First-principles data

Compound  Symmetry  Method  Remark  Result  expt.
Hf2ZrNi4Sb4  I-42m  r2SCAN  -  ω_max 258 1/cm; highest zone-centre LO frequency 258 1/cm; phonon band centre 167 1/cm; Debye temp. (from avg. phonon frequency) 321 K; largest frequency gap in the phonon band structure 0 1/cm; zero-point vibrational energy (ZPVE) 31.1 meV/atom  -
scandium hafnium nitride (ScHf5N6)  C2/m, no. 12  r2SCAN  -  ω_max 539 1/cm; phonon band centre 329 1/cm; Debye temp. (from avg. phonon frequency) 631 K; largest frequency gap in the phonon band structure 197 1/cm; zero-point vibrational energy (ZPVE) 61.2 meV/atom; cV(298 K) 0.231 kJ/(kg K)  -
Ba4La2RuSbO12  C2/m  r2SCAN  -  ω_max 731 1/cm; phonon band centre 274 1/cm; Debye temp. (from avg. phonon frequency) 525 K; largest frequency gap in the phonon band structure 66 1/cm; zero-point vibrational energy (ZPVE) 50.9 meV/atom; cV(298 K) 0.336 kJ/(kg K)  -
yttrium aluminum iridium oxide (YAlIrO6)  P-31c, no. 163  r2SCAN  -  ω_max 757 1/cm; phonon band centre 398 1/cm; Debye temp. (from avg. phonon frequency) 764 K; largest frequency gap in the phonon band structure 41 1/cm; zero-point vibrational energy (ZPVE) 74.1 meV/atom; cV(298 K) 0.402 kJ/(kg K)  -
FeAs2O6  C2/m, no. 12  r2SCAN+U  -  ω_max 777 1/cm; highest zone-centre LO frequency 758 1/cm; phonon band centre 439 1/cm; Debye temp. (from avg. phonon frequency) 842 K; largest frequency gap in the phonon band structure 0 1/cm; zero-point vibrational energy (ZPVE) 81.6 meV/atom  -
strontium gold germanide (SrAu3Ge)  P4/nmm, no. 129  r2SCAN  -  ω_max 228 1/cm; phonon band centre 93 1/cm; Debye temp. (from avg. phonon frequency) 179 K; largest frequency gap in the phonon band structure 24 1/cm; zero-point vibrational energy (ZPVE) 17.3 meV/atom; cV(298 K) 0.162 kJ/(kg K)  -
GeAs4Se8  F-43m, no. 216  r2SCAN+rVV10  -  ω_max 273 1/cm; highest zone-centre LO frequency 272 1/cm; phonon band centre 134 1/cm; Debye temp. (from avg. phonon frequency) 256 K; largest frequency gap in the phonon band structure 16 1/cm; zero-point vibrational energy (ZPVE) 24.8 meV/atom  -
olivine-type NaLuSiO4  -  r2SCAN  -  ω_max 1068 1/cm; highest zone-centre LO frequency 1068 1/cm; phonon band centre 409 1/cm; Debye temp. (from avg. phonon frequency) 785 K; largest frequency gap in the phonon band structure 171 1/cm; zero-point vibrational energy (ZPVE) 76.1 meV/atom  -
calcium yttrium molybdenum oxide (CaYMo2O8)  I-4, no. 82  r2SCAN+U  -  ω_max 893 1/cm; highest zone-centre LO frequency 892 1/cm; phonon band centre 366 1/cm; Debye temp. (from avg. phonon frequency) 702 K; largest frequency gap in the phonon band structure 168 1/cm; zero-point vibrational energy (ZPVE) 68.0 meV/atom  -
Mg2TeO5  C2/c, no. 15  r2SCAN  -  ω_max 842 1/cm; highest zone-centre LO frequency 842 1/cm; phonon band centre 411 1/cm; Debye temp. (from avg. phonon frequency) 788 K; largest frequency gap in the phonon band structure 0 1/cm; zero-point vibrational energy (ZPVE) 76.4 meV/atom  -
ruthenium iridium fluoride (RuIrF6)  P312, no. 149  r2SCAN  -  ω_max 590 1/cm; highest zone-centre LO frequency 590 1/cm; phonon band centre 318 1/cm; Debye temp. (from avg. phonon frequency) 610 K; largest frequency gap in the phonon band structure 81 1/cm; zero-point vibrational energy (ZPVE) 59.2 meV/atom  -
Nb2PtSe2S4  C2/m, no. 12  r2SCAN+rVV10  -  ω_max 392 1/cm; phonon band centre 222 1/cm; Debye temp. (from avg. phonon frequency) 426 K; largest frequency gap in the phonon band structure 0 1/cm; zero-point vibrational energy (ZPVE) 41.3 meV/atom; cV(298 K) 0.301 kJ/(kg K)  -
Heusler Co2MnGa  Fm-3m, no. 225  r2SCAN  -  ω_max 305 1/cm; phonon band centre 215 1/cm; Debye temp. (from avg. phonon frequency) 413 K; largest frequency gap in the phonon band structure 0 1/cm; zero-point vibrational energy (ZPVE) 40.0 meV/atom; cV(298 K) 0.374 kJ/(kg K)  Debye temperature 360 K (L21 full Heusler, single crystal, calorimetric, specific heat)
MgAl2Se2S2  R-3m, no. 166  r2SCAN+rVV10  -  ω_max 584 1/cm; phonon band centre 238 1/cm; Debye temp. (from avg. phonon frequency) 456 K; largest frequency gap in the phonon band structure 112 1/cm; zero-point vibrational energy (ZPVE) 44.2 meV/atom; cV(298 K) 0.511 kJ/(kg K)  -
YBi2O4I  P4/mmm, no. 123  r2SCAN  -  ω_max 564 1/cm; phonon band centre 248 1/cm; Debye temp. (from avg. phonon frequency) 477 K; largest frequency gap in the phonon band structure 0 1/cm; zero-point vibrational energy (ZPVE) 46.2 meV/atom; cV(298 K) 0.246 kJ/(kg K)  -
B2 AgZn  -  r2SCAN  -  ω_max 182 1/cm; phonon band centre 112 1/cm; Debye temp. (from avg. phonon frequency) 215 K; largest frequency gap in the phonon band structure 0 1/cm; zero-point vibrational energy (ZPVE) 20.8 meV/atom; cV(298 K) 0.280 kJ/(kg K)  Debye temperature 217.1 K (polycrystal, calorimetric, adiabatic calorimetry)
zinc tantalum oxide (ZnTa2O6)  P321, no. 150  r2SCAN  -  ω_max 887 1/cm; phonon band centre 364 1/cm; Debye temp. (from avg. phonon frequency) 698 K; largest frequency gap in the phonon band structure 87 1/cm; zero-point vibrational energy (ZPVE) 67.7 meV/atom; cV(298 K) 0.326 kJ/(kg K)  -
barium terbium nickel oxide (BaTb2NiO5)  Immm, no. 71  r2SCAN+U  -  ω_max 791 1/cm; highest zone-centre LO frequency 791 1/cm; phonon band centre 277 1/cm; Debye temp. (from avg. phonon frequency) 531 K; largest frequency gap in the phonon band structure 144 1/cm; zero-point vibrational energy (ZPVE) 51.5 meV/atom  -
C2H4N8O2Zn  C2/c, no. 15  r2SCAN+rVV10  -  ω_max 3498 1/cm; highest zone-centre LO frequency 3498 1/cm; phonon band centre 906 1/cm; Debye temp. (from avg. phonon frequency) 1739 K; largest frequency gap in the phonon band structure 1681 1/cm; zero-point vibrational energy (ZPVE) 168.6 meV/atom  -
Na2MoO3(SeO3)  P2_13, no. 198  r2SCAN  -  ω_max 926 1/cm; highest zone-centre LO frequency 925 1/cm; phonon band centre 352 1/cm; Debye temp. (from avg. phonon frequency) 675 K; largest frequency gap in the phonon band structure 159 1/cm; zero-point vibrational energy (ZPVE) 65.4 meV/atom  -
SrCo(SeO4)2  R-3, no. 148  r2SCAN+U  -  ω_max 908 1/cm; highest zone-centre LO frequency 903 1/cm; phonon band centre 378 1/cm; Debye temp. (from avg. phonon frequency) 726 K; largest frequency gap in the phonon band structure 335 1/cm; zero-point vibrational energy (ZPVE) 70.4 meV/atom  -
BiNiTeO6  P-31c, no. 163  r2SCAN+U  has imaginary modes; may be too low, without LO-TO splitting  ω_max 677 1/cm  -
BaMn(CO3)F2  P6_3/m, no. 176  r2SCAN+U  -  ω_max 1537 1/cm; highest zone-centre LO frequency 1536 1/cm; phonon band centre 409 1/cm; Debye temp. (from avg. phonon frequency) 785 K; largest frequency gap in the phonon band structure 361 1/cm; zero-point vibrational energy (ZPVE) 76.1 meV/atom  -
TbCrO4  I4122  r2SCAN+U  -  ω_max 942 1/cm; phonon band centre 372 1/cm; Debye temp. (from avg. phonon frequency) 713 K; largest frequency gap in the phonon band structure 258 1/cm; zero-point vibrational energy (ZPVE) 69.1 meV/atom; cV(298 K) 0.410 kJ/(kg K)  -